Computed values

In the lab, BF4Na (Cmcm) shows a thermal conductivity of 1 W/(m K) (polycrystal, 295 K, laser flash). tetragonal BF₄Na [I4₁/a] (temperature: 300) was studied in Boltzmann equation in PET-MAD, on a structure that the potential relaxed and DFT didn't, where its isotropic average of the lattice thermal conductivity κl at room temperature from MLP-based BTE calculations equals 0.96 W m⁻¹ K⁻¹, its κL along the highest-κL direction (BTE, MLIP, 300 K) equals 1.07 W m⁻¹ K⁻¹, its phonon thermal conductivity κph in the direction where it is lowest, from the Boltzmann equation with an ML potential at room temperature equals 0.75 W m⁻¹ K⁻¹, its MLIP-based Boltzmann-transport lattice thermal conductivity anisotropy (highest/lowest direction) at room temperature equals 1.43, its isotopically pure mean κL at room temperature (MLIP, BTE) equals 1.00 W m⁻¹ K⁻¹ and its average fractional linewidth Γ/ω at room temperature from the phonon BTE with an ML potential equals 7.5 %.

As measured, AlCuTe2 (I-42d) has a thermal conductivity of 0.032 W/(cm K) (chalcopyrite). Within Boltzmann equation in PET-OMAD (on a structure that the potential relaxed and DFT didn't), chalcopyrite AlCuTe₂ (temperature: 300) is found to have an isotropic average of the lattice thermal conductivity κl at room temperature from MLP-based BTE calculations of 9.30 W m⁻¹ K⁻¹, a κL along the highest-κL direction (BTE, MLIP, 300 K) of 9.30 W m⁻¹ K⁻¹, a phonon thermal conductivity κph in the direction where it is lowest, from the Boltzmann equation with an ML potential at room temperature of 9.30 W m⁻¹ K⁻¹, a MLIP-based Boltzmann-transport lattice thermal conductivity anisotropy (highest/lowest direction) at room temperature of 1.00, an isotopically pure mean κL at room temperature (MLIP, BTE) of 9.50 W m⁻¹ K⁻¹ and an average fractional linewidth Γ/ω at room temperature from the phonon BTE with an ML potential of 1.5 %.

Within Boltzmann equation in PET-MAD, on a structure that the potential relaxed and DFT didn't, orthorhombic Bi₂InK₂ [Pnma] (temperature: 300) is found to have an isotropic average of the lattice thermal conductivity κl at room temperature from MLP-based BTE calculations of 0.25 W m⁻¹ K⁻¹, a κL along the highest-κL direction (BTE, MLIP, 300 K) of 0.29 W m⁻¹ K⁻¹, a phonon thermal conductivity κph in the direction where it is lowest, from the Boltzmann equation with an ML potential at room temperature of 0.22 W m⁻¹ K⁻¹, a MLIP-based Boltzmann-transport lattice thermal conductivity anisotropy (highest/lowest direction) at room temperature of 1.29, an isotopically pure mean κL at room temperature (MLIP, BTE) of 0.26 W m⁻¹ K⁻¹ and an average fractional linewidth Γ/ω at room temperature from the phonon BTE with an ML potential of 5.0 %.

Within Boltzmann equation in PET-OMAD (on a structure that the potential relaxed and DFT didn't), SrIn2P2 [P63/mmc] (temperature: 300) is found to have an isotropic average of the lattice thermal conductivity κl at room temperature from MLP-based BTE calculations of 5.90 W m⁻¹ K⁻¹, a κL along the highest-κL direction (BTE, MLIP, 300 K) of 6.20 W m⁻¹ K⁻¹, a phonon thermal conductivity κph in the direction where it is lowest, from the Boltzmann equation with an ML potential at room temperature of 5.10 W m⁻¹ K⁻¹, a MLIP-based Boltzmann-transport lattice thermal conductivity anisotropy (highest/lowest direction) at room temperature of 1.21, an isotopically pure mean κL at room temperature (MLIP, BTE) of 5.90 W m⁻¹ K⁻¹ and an average fractional linewidth Γ/ω at room temperature from the phonon BTE with an ML potential of 1.4 %.

Within Boltzmann equation in PET-MAD, on a structure that the potential relaxed and DFT didn't, LuAsO4 [I41/amd] (temperature: 300) is found to have an isotropic average of the lattice thermal conductivity κl at room temperature from MLP-based BTE calculations of 9.48 W m⁻¹ K⁻¹, a κL along the highest-κL direction (BTE, MLIP, 300 K) of 12.06 W m⁻¹ K⁻¹, a phonon thermal conductivity κph in the direction where it is lowest, from the Boltzmann equation with an ML potential at room temperature of 8.19 W m⁻¹ K⁻¹, a MLIP-based Boltzmann-transport lattice thermal conductivity anisotropy (highest/lowest direction) at room temperature of 1.47, an isotopically pure mean κL at room temperature (MLIP, BTE) of 9.49 W m⁻¹ K⁻¹ and an average fractional linewidth Γ/ω at room temperature from the phonon BTE with an ML potential of 1.4 %.

monoclinic BO₃Y [C2/c] (temperature: 300, grain: 20) was studied in Boltzmann equation in PET-MAD, on a structure that the potential relaxed and DFT didn't, where its isotropic average of the lattice thermal conductivity κl at room temperature from MLP-based BTE calculations equals 6.12 W m⁻¹ K⁻¹, its κL along the highest-κL direction (BTE, MLIP, 300 K) equals 6.61 W m⁻¹ K⁻¹, its phonon thermal conductivity κph in the direction where it is lowest, from the Boltzmann equation with an ML potential at room temperature equals 5.77 W m⁻¹ K⁻¹, its MLIP-based Boltzmann-transport lattice thermal conductivity anisotropy (highest/lowest direction) at room temperature equals 1.15, its isotopically pure mean κL at room temperature (MLIP, BTE) equals 6.13 W m⁻¹ K⁻¹ and its average fractional linewidth Γ/ω at room temperature from the phonon BTE with an ML potential equals 1.7 %.

Within Boltzmann equation in PET-MAD, on a structure that the potential relaxed and DFT didn't, rhombohedral BaHgIn₂P₂ [R3̄m] (temperature: 300) is found to have an isotropic average of the lattice thermal conductivity κl at room temperature from MLP-based BTE calculations of 4.85 W m⁻¹ K⁻¹, a κL along the highest-κL direction (BTE, MLIP, 300 K) of 5.69 W m⁻¹ K⁻¹, a phonon thermal conductivity κph in the direction where it is lowest, from the Boltzmann equation with an ML potential at room temperature of 4.43 W m⁻¹ K⁻¹, a MLIP-based Boltzmann-transport lattice thermal conductivity anisotropy (highest/lowest direction) at room temperature of 1.28, an isotopically pure mean κL at room temperature (MLIP, BTE) of 4.89 W m⁻¹ K⁻¹ and an average fractional linewidth Γ/ω at room temperature from the phonon BTE with an ML potential of 1.4 %.

Within Boltzmann equation in PET-MAD, on a structure that the potential relaxed and DFT didn't, trigonal Cl₆Cs₂Hf [P3̄m1] (temperature: 300) is found to have an isotropic average of the lattice thermal conductivity κl at room temperature from MLP-based BTE calculations of 0.45 W m⁻¹ K⁻¹, a κL along the highest-κL direction (BTE, MLIP, 300 K) of 0.50 W m⁻¹ K⁻¹, a phonon thermal conductivity κph in the direction where it is lowest, from the Boltzmann equation with an ML potential at room temperature of 0.35 W m⁻¹ K⁻¹, a MLIP-based Boltzmann-transport lattice thermal conductivity anisotropy (highest/lowest direction) at room temperature of 1.44, an isotopically pure mean κL at room temperature (MLIP, BTE) of 0.46 W m⁻¹ K⁻¹ and an average fractional linewidth Γ/ω at room temperature from the phonon BTE with an ML potential of 6.4 %.

orthorhombic BaI₃Rb [Pnma] (temperature: 300) was studied in Boltzmann equation in PET-MAD, on a structure that the potential relaxed and DFT didn't, where its isotropic average of the lattice thermal conductivity κl at room temperature from MLP-based BTE calculations equals 0.41 W m⁻¹ K⁻¹, its κL along the highest-κL direction (BTE, MLIP, 300 K) equals 0.43 W m⁻¹ K⁻¹, its phonon thermal conductivity κph in the direction where it is lowest, from the Boltzmann equation with an ML potential at room temperature equals 0.37 W m⁻¹ K⁻¹, its MLIP-based Boltzmann-transport lattice thermal conductivity anisotropy (highest/lowest direction) at room temperature equals 1.17, its isotopically pure mean κL at room temperature (MLIP, BTE) equals 0.41 W m⁻¹ K⁻¹ and its average fractional linewidth Γ/ω at room temperature from the phonon BTE with an ML potential equals 4.8 %.

Within Boltzmann equation in PET-MAD, on a structure that the potential relaxed and DFT didn't, tetragonal Ag₂O₄SiZn [P4₁22] (temperature: 300) is found to have an isotropic average of the lattice thermal conductivity κl at room temperature from MLP-based BTE calculations of 4.36 W m⁻¹ K⁻¹, a κL along the highest-κL direction (BTE, MLIP, 300 K) of 4.97 W m⁻¹ K⁻¹, a phonon thermal conductivity κph in the direction where it is lowest, from the Boltzmann equation with an ML potential at room temperature of 4.05 W m⁻¹ K⁻¹, a MLIP-based Boltzmann-transport lattice thermal conductivity anisotropy (highest/lowest direction) at room temperature of 1.23, an isotopically pure mean κL at room temperature (MLIP, BTE) of 4.43 W m⁻¹ K⁻¹ and an average fractional linewidth Γ/ω at room temperature from the phonon BTE with an ML potential of 2.3 %.

tetragonal CsLaS₆ [P4/nbm] (temperature: 300) was studied in Boltzmann equation in PET-MAD, on a structure that the potential relaxed and DFT didn't, where its isotropic average of the lattice thermal conductivity κl at room temperature from MLP-based BTE calculations equals 0.57 W m⁻¹ K⁻¹, its κL along the highest-κL direction (BTE, MLIP, 300 K) equals 0.63 W m⁻¹ K⁻¹, its phonon thermal conductivity κph in the direction where it is lowest, from the Boltzmann equation with an ML potential at room temperature equals 0.44 W m⁻¹ K⁻¹, its MLIP-based Boltzmann-transport lattice thermal conductivity anisotropy (highest/lowest direction) at room temperature equals 1.44, its isotopically pure mean κL at room temperature (MLIP, BTE) equals 0.57 W m⁻¹ K⁻¹ and its average fractional linewidth Γ/ω at room temperature from the phonon BTE with an ML potential equals 6.2 %.

Within Boltzmann equation in PET-OMat, on a structure that the potential relaxed and DFT didn't, triclinic Hf₃Nd₄O₁₂ [P1̄] (temperature: 300) is found to have an isotropic average of the lattice thermal conductivity κl at room temperature from MLP-based BTE calculations of 4.76 W m⁻¹ K⁻¹, a κL along the highest-κL direction (BTE, MLIP, 300 K) of 5.47 W m⁻¹ K⁻¹, a phonon thermal conductivity κph in the direction where it is lowest, from the Boltzmann equation with an ML potential at room temperature of 3.99 W m⁻¹ K⁻¹, a MLIP-based Boltzmann-transport lattice thermal conductivity anisotropy (highest/lowest direction) at room temperature of 1.37, an isotopically pure mean κL at room temperature (MLIP, BTE) of 4.78 W m⁻¹ K⁻¹ and an average fractional linewidth Γ/ω at room temperature from the phonon BTE with an ML potential of 2.4 %.

hexagonal B₃BeN₄Na [P6₃/mmc] (temperature: 300) was studied in Boltzmann equation in PET-MAD, on a structure that the potential relaxed and DFT didn't, where its isotropic average of the lattice thermal conductivity κl at room temperature from MLP-based BTE calculations equals 16.02 W m⁻¹ K⁻¹, its isotopically pure mean κL at room temperature (MLIP, BTE) equals 17.98 W m⁻¹ K⁻¹, its average fractional linewidth Γ/ω at room temperature from the phonon BTE with an ML potential equals 5.0 %, its fractional contribution of the wave-like channel to κph at room temperature from the BTE using a machine-learning potential (MLP) equals 3 %, its four-phonon scattering fraction for heat-carrying phonons at room temperature (BTE, MLIP) equals 11 % and its Λ50 at room temperature (phonon BTE, MLIP) equals 14.7 nm.

Within Boltzmann equation in PET-MAD, on a structure that the potential relaxed and DFT didn't, orthorhombic GeLi₂S₃ [Imm2] (temperature: 300) is found to have an isotropic average of the lattice thermal conductivity κl at room temperature from MLP-based BTE calculations of 11.03 W m⁻¹ K⁻¹, a κL along the highest-κL direction (BTE, MLIP, 300 K) of 18.17 W m⁻¹ K⁻¹, a phonon thermal conductivity κph in the direction where it is lowest, from the Boltzmann equation with an ML potential at room temperature of 7.20 W m⁻¹ K⁻¹, a MLIP-based Boltzmann-transport lattice thermal conductivity anisotropy (highest/lowest direction) at room temperature of 2.52, an isotopically pure mean κL at room temperature (MLIP, BTE) of 11.35 W m⁻¹ K⁻¹ and an average fractional linewidth Γ/ω at room temperature from the phonon BTE with an ML potential of 1.3 %.

Within Boltzmann equation in PET-MAD, on a structure that the potential relaxed and DFT didn't, rhombohedral B₂NaO₆Sb [R3̄] (temperature: 300) is found to have an isotropic average of the lattice thermal conductivity κl at room temperature from MLP-based BTE calculations of 10.77 W m⁻¹ K⁻¹, a κL along the highest-κL direction (BTE, MLIP, 300 K) of 14.69 W m⁻¹ K⁻¹, a phonon thermal conductivity κph in the direction where it is lowest, from the Boltzmann equation with an ML potential at room temperature of 2.93 W m⁻¹ K⁻¹, a MLIP-based Boltzmann-transport lattice thermal conductivity anisotropy (highest/lowest direction) at room temperature of 5.01, an isotopically pure mean κL at room temperature (MLIP, BTE) of 10.89 W m⁻¹ K⁻¹ and an average fractional linewidth Γ/ω at room temperature from the phonon BTE with an ML potential of 1.5 %.

In experiments on AgGaS2 (chalcopyrite, I-42d), the thermal conductivity is 1.4 W/(m K). AgGaS2 [C222] (temperature: 300) was studied in Boltzmann equation in PET-MAD, on a structure that the potential relaxed and DFT didn't, where its isotropic average of the lattice thermal conductivity κl at room temperature from MLP-based BTE calculations equals 0.78 W m⁻¹ K⁻¹, its κL along the highest-κL direction (BTE, MLIP, 300 K) equals 0.96 W m⁻¹ K⁻¹, its phonon thermal conductivity κph in the direction where it is lowest, from the Boltzmann equation with an ML potential at room temperature equals 0.66 W m⁻¹ K⁻¹, its MLIP-based Boltzmann-transport lattice thermal conductivity anisotropy (highest/lowest direction) at room temperature equals 1.45, its isotopically pure mean κL at room temperature (MLIP, BTE) equals 0.79 W m⁻¹ K⁻¹ and its average fractional linewidth Γ/ω at room temperature from the phonon BTE with an ML potential equals 3.9 %.

Within Boltzmann equation in PET-MAD (on a structure that the potential relaxed and DFT didn't), NaS [P21/c] (temperature: 300) is found to have an isotropic average of the lattice thermal conductivity κl at room temperature from MLP-based BTE calculations of 1.60 W m⁻¹ K⁻¹, a κL along the highest-κL direction (BTE, MLIP, 300 K) of 1.80 W m⁻¹ K⁻¹, a phonon thermal conductivity κph in the direction where it is lowest, from the Boltzmann equation with an ML potential at room temperature of 1.20 W m⁻¹ K⁻¹, a MLIP-based Boltzmann-transport lattice thermal conductivity anisotropy (highest/lowest direction) at room temperature of 1.50, an isotopically pure mean κL at room temperature (MLIP, BTE) of 1.60 W m⁻¹ K⁻¹ and an average fractional linewidth Γ/ω at room temperature from the phonon BTE with an ML potential of 5.3 %.

H-BLaO₃ [P2₁/m] (temperature: 300) was studied in Boltzmann equation in PET-MAD, on a structure that the potential relaxed and DFT didn't, where its isotropic average of the lattice thermal conductivity κl at room temperature from MLP-based BTE calculations equals 1.88 W m⁻¹ K⁻¹, its κL along the highest-κL direction (BTE, MLIP, 300 K) equals 2.49 W m⁻¹ K⁻¹, its phonon thermal conductivity κph in the direction where it is lowest, from the Boltzmann equation with an ML potential at room temperature equals 1.29 W m⁻¹ K⁻¹, its MLIP-based Boltzmann-transport lattice thermal conductivity anisotropy (highest/lowest direction) at room temperature equals 1.92, its isotopically pure mean κL at room temperature (MLIP, BTE) equals 1.90 W m⁻¹ K⁻¹ and its average fractional linewidth Γ/ω at room temperature from the phonon BTE with an ML potential equals 7.6 %.

In experiments on PtS2 (P-3m1), the thermal conductivity is 85.6 W/(m K) (film, 4 nm, in the basal plane, 295 K, optothermal Raman). Within Boltzmann equation in PET-MAD, on a structure that the potential relaxed and DFT didn't, orthorhombic PtS₂ [Pnnm] (temperature: 300) is found to have an isotropic average of the lattice thermal conductivity κl at room temperature from MLP-based BTE calculations of 11.01 W m⁻¹ K⁻¹, a κL along the highest-κL direction (BTE, MLIP, 300 K) of 16.45 W m⁻¹ K⁻¹, a phonon thermal conductivity κph in the direction where it is lowest, from the Boltzmann equation with an ML potential at room temperature of 7.15 W m⁻¹ K⁻¹, a MLIP-based Boltzmann-transport lattice thermal conductivity anisotropy (highest/lowest direction) at room temperature of 2.30, an isotopically pure mean κL at room temperature (MLIP, BTE) of 11.11 W m⁻¹ K⁻¹ and an average fractional linewidth Γ/ω at room temperature from the phonon BTE with an ML potential of 1.2 %.

orthorhombic CdCrO₄ [Cmcm] (temperature: 300) was studied in Boltzmann equation in PET-MAD, on a structure that the potential relaxed and DFT didn't, where its isotropic average of the lattice thermal conductivity κl at room temperature from MLP-based BTE calculations equals 3.34 W m⁻¹ K⁻¹, its κL along the highest-κL direction (BTE, MLIP, 300 K) equals 4.52 W m⁻¹ K⁻¹, its phonon thermal conductivity κph in the direction where it is lowest, from the Boltzmann equation with an ML potential at room temperature equals 2.38 W m⁻¹ K⁻¹, its MLIP-based Boltzmann-transport lattice thermal conductivity anisotropy (highest/lowest direction) at room temperature equals 1.90, its isotopically pure mean κL at room temperature (MLIP, BTE) equals 3.37 W m⁻¹ K⁻¹ and its average fractional linewidth Γ/ω at room temperature from the phonon BTE with an ML potential equals 3.6 %.

trigonal NaS₄ScZn₂ [P3̄m1] (temperature: 300) was studied in Boltzmann equation in PET-MAD, on a structure that the potential relaxed and DFT didn't, where its isotropic average of the lattice thermal conductivity κl at room temperature from MLP-based BTE calculations equals 6.58 W m⁻¹ K⁻¹, its κL along the highest-κL direction (BTE, MLIP, 300 K) equals 8.20 W m⁻¹ K⁻¹, its phonon thermal conductivity κph in the direction where it is lowest, from the Boltzmann equation with an ML potential at room temperature equals 3.34 W m⁻¹ K⁻¹, its MLIP-based Boltzmann-transport lattice thermal conductivity anisotropy (highest/lowest direction) at room temperature equals 2.46, its isotopically pure mean κL at room temperature (MLIP, BTE) equals 6.75 W m⁻¹ K⁻¹ and its average fractional linewidth Γ/ω at room temperature from the phonon BTE with an ML potential equals 1.8 %.

2H-LiSe₂Ta [P6₃/mmc] (temperature: 300) was studied in Boltzmann equation in PET-MAD (on a structure that the potential relaxed and DFT didn't), where its isotropic average of the lattice thermal conductivity κl at room temperature from MLP-based BTE calculations equals 3.70 W m⁻¹ K⁻¹, its κL along the highest-κL direction (BTE, MLIP, 300 K) equals 4.80 W m⁻¹ K⁻¹, its phonon thermal conductivity κph in the direction where it is lowest, from the Boltzmann equation with an ML potential at room temperature equals 1.50 W m⁻¹ K⁻¹, its MLIP-based Boltzmann-transport lattice thermal conductivity anisotropy (highest/lowest direction) at room temperature equals 3.09, its isotopically pure mean κL at room temperature (MLIP, BTE) equals 3.80 W m⁻¹ K⁻¹ and its average fractional linewidth Γ/ω at room temperature from the phonon BTE with an ML potential equals 3.9 %.

rhombohedral ordered In₀.₅Ga₀.₅BO₃ [R3̄] (temperature: 300) was studied in Boltzmann equation in PET-OMAD, on a structure that the potential relaxed and DFT didn't, where its isotropic average of the lattice thermal conductivity κl at room temperature from MLP-based BTE calculations equals 13.12 W m⁻¹ K⁻¹, its κL along the highest-κL direction (BTE, MLIP, 300 K) equals 13.63 W m⁻¹ K⁻¹, its phonon thermal conductivity κph in the direction where it is lowest, from the Boltzmann equation with an ML potential at room temperature equals 12.86 W m⁻¹ K⁻¹, its MLIP-based Boltzmann-transport lattice thermal conductivity anisotropy (highest/lowest direction) at room temperature equals 1.06, its isotopically pure mean κL at room temperature (MLIP, BTE) equals 13.25 W m⁻¹ K⁻¹ and its average fractional linewidth Γ/ω at room temperature from the phonon BTE with an ML potential equals 1.2 %.

tetragonal Ga₂HfN₄Zn [I4̄2m] (temperature: 300) was studied in Boltzmann equation in PET-MAD, on a structure that the potential relaxed and DFT didn't, where its isotropic average of the lattice thermal conductivity κl at room temperature from MLP-based BTE calculations equals 51.11 W m⁻¹ K⁻¹, its κL along the highest-κL direction (BTE, MLIP, 300 K) equals 52.42 W m⁻¹ K⁻¹, its phonon thermal conductivity κph in the direction where it is lowest, from the Boltzmann equation with an ML potential at room temperature equals 48.48 W m⁻¹ K⁻¹, its MLIP-based Boltzmann-transport lattice thermal conductivity anisotropy (highest/lowest direction) at room temperature equals 1.08, its isotopically pure mean κL at room temperature (MLIP, BTE) equals 56.37 W m⁻¹ K⁻¹ and its average fractional linewidth Γ/ω at room temperature from the phonon BTE with an ML potential equals 0.3 %.